Formula; Symmetry; System; Functional; Remark; Result; experiment
orthorhombic NiGe; Pnma; +1.6% biaxial strain in the (010) plane, other dimensions held; HSE06; -; theoretical E_gap 0.0 eV; -
BaMgAg2; R-3m; -; PBEsol; without LO-TO splitting; top zone-centre optical mode 240 cm-1; -
hexagonal TaMoWC3; #174; -; PET-OMat-S (machine-learned potential); -; compression modulus 329 GPa; -
tetragonal CaRbCsF4; #107; -; r²SCAN; -; "D_calc 3.865 g/cm3; average distance from each atom to its closest neighbor 2.411 Å; cell parameter a 4.455 Å; cell length c 14.48 Å; mean first-shell distance ⟨R⟩ for the F site 2.235 Å"; -
rhombohedral ordered ZnS0.375Se0.625; #160; -; r²SCAN; -; theoretical lowest direct band-gap energy E_dir 1.931 eV; -
Ir2InPb; P4/mmm; -; PBEsol; without LO-TO splitting; top zone-centre optical mode 177 cm-1; -
orthorhombic GaCu4Sc; #65; -; HSE06; -; theoretical E_gap 0.0 eV; -
orthorhombic Sc2RbCl7; #65; -; evGW@r2SCAN; -; theoretical lowest direct band-gap energy E_dir 6.556 eV; -
GaAl5P3As3; Pmm2; -; SCAN0; -; theoretical lowest direct band-gap energy E_dir 2.820 eV; -
In3Al2P4Sb; Imm2; +1.6% uniaxial strain along [100]; DD-r2SCANH; -; theoretical lowest direct band-gap energy E_dir 1.620 eV; -
trigonal NbLiO3; -; -1% biaxial strain in the (0001) plane; PBEsol; without LO-TO splitting; top zone-centre optical mode 880 cm-1; unstrained NbLiO3 (R-3): highest zone-centre phonon 738 cm⁻¹ (powder, Raman scattering)
rhombohedral MoV2N3; #155; -; PET-OMAD-S (machine-learned potential); -; "Voigt–Reuss–Hill shear modulus 224.8 GPa; Young's modulus (Voigt–Reuss–Hill average) 548.4 GPa; maximum zone-centre phonon frequency ω_max of the modelled cell 631.9 cm-1; mixing enthalpy with respect to P-6m2 MoN and P-6m2 VN -58.14 meV per atom; Voigt-Reuss-Hill Poisson ratio ν_VRH 0.220; polycrystalline P-wave velocity 9.149 km/s"; -
tetragonal Zn3InMgCa; #139; -; HSE06; -; ΔH_f -0.1 eV/atom; -
tetragonal AuMoZr2; #123; -; PBEsol; -; bulk resistivity at room temperature 26 uOhm cm; -
trigonal Li2TeBr6; #162; -; MACE-MPA-0+D3(BJ) (machine-learned potential); -; "elastic stiffness constant C44 6.68 GPa; maximum zone-centre phonon frequency ω_max of the modelled cell 285.7 cm-1; Voigt-Reuss-Hill Poisson ratio ν_VRH 0.252"; -
tetragonal LuSbSe; #139; -; LDA; -; ΔH_f -1.2 eV/atom; -
monoclinic AlGa2InP4; #12; on the lattice of InGa2AlAs4; r²SCAN; without LO-TO splitting; top zone-centre optical mode 351 cm-1; -
tetragonal ZrBaN2; #122; -; HSE06; doubtful: it includes the strain energy of another functional's geometry; ΔH_f -1.3 eV/atom; -
monoclinic Sc5Y3O4; #5; -; PBEsol; -; "polycrystalline P-wave velocity 6.348 km/s; polycrystalline shear wave velocity 3.621 km/s; θ_D from the mean sound velocity 467.6 K"; -
tetragonal SnZnMn; #129; on the lattice of MnZnGe; HISS; -; theoretical E_gap 0.0 eV; -
orthorhombic ZnBaO2; #63; -; SevenNet-l3i5+D3(BJ) (machine-learned potential); -; ΔH_f -2.1 eV/atom; -
monoclinic ZnN6; #14; -; Hartree-Fock; -; theoretical E_gap 12.5 eV; -
rhombohedral Al4P2AsSb; #160; +3% biaxial strain in the (0001) plane; HSE06; -; theoretical lowest direct band-gap energy E_dir 1.282 eV; -
trigonal ZnGeTeO6; #149; -; r²SCAN; -; static dielectric constant ε_0 13; -